Computed values

MS-B86bl gives NaLiZnTe₂ (11-20) in P3m1 (d_slab = 11.0 Å) an EA of 2.94 eV.

r2SCAN-L gives a Bi substitutional on Ta (BiTa) in α-ditantalum carbide (1 in every 18 substituted) (remark: doubtful: it includes the strain energy of another functional's geometry) a ΔE_sub of 5.56 eV.

r2SCAN meta-GGA gives Rh₂In₅ in C2/m a DOS within ~0.2 eV of EF of 0.289 states/eV per atom.

vdW-DF3-opt2 predicts that a neutral H interstitial defect (Hᵢ) in Ca₂PdIn in P4/mmm (32-atom cell, μi = μi(pure element)) (remark: doubtful: it includes the strain energy of another functional's geometry) has a defect formation energy of -0.38 eV.

PET-MAD-S 1.6 (machine-learned potential) predicts that TiRh₂Sn in I4/mmm (remark: without LO-TO splitting) has an ω_max(Γ) of 235 cm-1.

r2SCAN meta-GGA gives BaCo₂Ga₅ (100) in Immm (d_slab = 4.0 Å) a DOS within ~0.2 eV of EF of 0.603 states/eV per atom.

DFT (PBEsol) predicts that InGa₄Al (100) in C2/m (d_slab = 13.5 Å) has a mean NN distance of 2.738 Å, a slab thickness between the outermost nuclei of 12.07 Å and a closest atom–atom distance of 2.650 Å.

HSE06 hybrid DFT gives BaAu₂GeTe₄ (010) in I222 (d_slab = 15.9 Å) a calculated direct gap Eg,dir of 1.141 eV.

r2SCAN meta-GGA gives CsK3Li2Sb2 in Pm a formation energy of -0.61 eV/atom.

As measured, GaSe (R3m) has a band gap of 2.1 eV (Photoluminescence). DD-RSH-CAM gives γ-GaSe in R3m a calculated maximum gap around the Fermi energy of 2.129 eV and a calculated energy of the lowest unoccupied state relative to the highest occupied state of 2.129 eV.

PET-OMat-S (machine-learned potential) predicts that a Br substitutional on Se (BrSe) (next to 2 Cd and 2 Zn) in ordered Cd₀.₃₇₅Zn₀.₆₂₅S₀.₆₂₅Se₀.₃₇₅ in Cm (1 in every 6 substituted) has a ΔE_sub of 0.41 eV.

mTASK predicts that a Mg substitutional on Sc (MgSc) in ordered Sc₀.₂₅In₀.₅Ga₀.₂₅N in Cm (1 in every 4 substituted) has a calculated maximum gap around the Fermi energy of 1.926 eV and a calculated energy of the lowest unoccupied state relative to the highest occupied state of 0.000 eV.

PBEsol+U gives a (101) thin film of EuRu₂As₂ (around 8 angstroms thick, outermost arsenic swapped out for antimony) a DOS within ~0.2 eV of EF of 0.824 states/eV per atom, a spin polarization ratio near the Fermi energy of 1.57 % and a max. atomic spin moment ms of 6.726 Bohr magnetons.

HSE06 hybrid DFT predicts that a Pb substitutional on Si (PbSi) (4-fold site) in CaNiSi₂ in C2/c (1 in every 16 substituted) has a DOS within ~0.4 eV of EF of 0.323 states/eV per atom.

EAM (force field) predicts that Ti2PtAl3 in Cmmm (remark: doubtful: it relaxed to a cell whose proportions differ from the given one's by over 8%; without LO-TO splitting) has an ω_max(Γ) of 297 cm-1.

DFT (PBEsol) gives the (001) surface of TaPt4 in I4/m (11.7 Å film) an electron work function of 5.15 eV.

HSE06 hybrid DFT gives FeCoAl₂ in Fm-3m a calculated E_gap of 0.00 eV.

PET-OMat-S (machine-learned potential) predicts that a neutral Sr-on-Ca antisite defect (SrCa) (next to 4 Au, 8 Ca and 1 Sr) in SrCa₂Au in P4mm (32-atom cell, μi = μi(pure element)) has a defect formation energy of 0.10 eV.

r2SCAN+D4 gives Cd2HgZn2Se5 in R3m an average electron effective mass of 0.07 m₀.

r2SCAN+D3(BJ)-ATM gives a Sn substitutional on Al (SnAl) in Ca₂MgAl₃ in R-3m (1 in every 24 substituted) a DOS within ~0.4 eV of EF of 0.489 states/eV per atom.

HSE06 hybrid DFT gives BaNiSe₂O₈ in R-3 a calculated maximum gap around the Fermi energy of 5.304 eV, a calculated energy of the lowest unoccupied state relative to the highest occupied state of 5.304 eV and a max. atomic spin moment ms of 1.781 Bohr magnetons.

r2SCAN meta-GGA predicts that a Fe substitutional on Co (FeCo) (site 4 of 4) in IrCo in R3m (x_Fe = 6.25%) (remark: not the ground state) has a DOS within ~0.4 eV of EF of 1.004 states/eV per atom, a spin polarization ratio near the Fermi energy of -33.33 %, a total magnetization of the cell of 35.22 Bohr magnetons and a max. atomic spin moment ms of 3.090 Bohr magnetons.

DFT (PBEsol) gives In₅NP₃Sb in Cm a cell parameter a of 7.110 Å, a cell length b of 4.091 Å, a c-axis length of 17.28 Å, a D_calc of 5.356 g cm⁻³, a mean NN distance of 2.453 Å and an average distance between P and its 4 nearest neighbours of 2.531 Å.

DFT-LDA predicts that an As substitutional on O (AsO) in ilmenite cadmium metastannate (1 in every 24 substituted) (remark: doubtful: it includes the strain energy of another functional's geometry) has a ΔE_sub of 6.03 eV.

HSE06 hybrid DFT gives Heusler ZrPd₂In (110) (d_slab = 4.6 Å) (remark: doubtful: it includes the strain energy of another functional's geometry) an E_surf of 1.38 J/m².

HSE06 hybrid DFT predicts that Ti2ZrMoTe8 in P2/m (remark: not the ground state) has a magnetization M of 0.21 μB/atom.

DFT (PBEsol) predicts that Ag₂CrO₂ (10-10) in P-3m1 (d_slab = 10.1 Å) has an E_surf of 1.13 J/m².

r2SCAN meta-GGA predicts that Mo₃RuFe₈ in P3m1 has a cell parameter a of 4.796 Å and a c-axis length of 7.769 Å.

r2SCAN meta-GGA predicts that an Au substitutional on Rh (AuRh) (next to 12 Nb and 2 Rh) in Nb₁₃Rh₃ in Amm2 (1 in every 6 substituted) has a DOS within ~0.4 eV of EF of 0.814 states/eV per atom.

r2SCAN+SOC predicts that a neutral H interstitial defect (Hᵢ) in ScZr₄N in P-1 (36-atom cell, μi = μi(pure element)) (remark: doubtful: it includes the strain energy of another functional's geometry) has a defect formation energy of -1.05 eV.

When In0.4Ga0.6N (alloy, P63mc) is measured, the band gap is 2.05 eV (film, optical transmission). optB88-vdW predicts that an As substitutional on N (AsN) (site 2 of 3) in ordered In₀.₄Ga₀.₆N in I-4m2 (1 in every 25 substituted) has a calculated maximum gap around the Fermi energy of 0.222 eV and a calculated energy of the lowest unoccupied state relative to the highest occupied state of 0.222 eV.

DFT (PBEsol) gives a neutral Mg-on-Cu antisite defect (MgCu) in Mg₇CuO₈ in P4/mmm (64-atom cell, μi = μi(pure element)) a defect formation energy of -4.23 eV.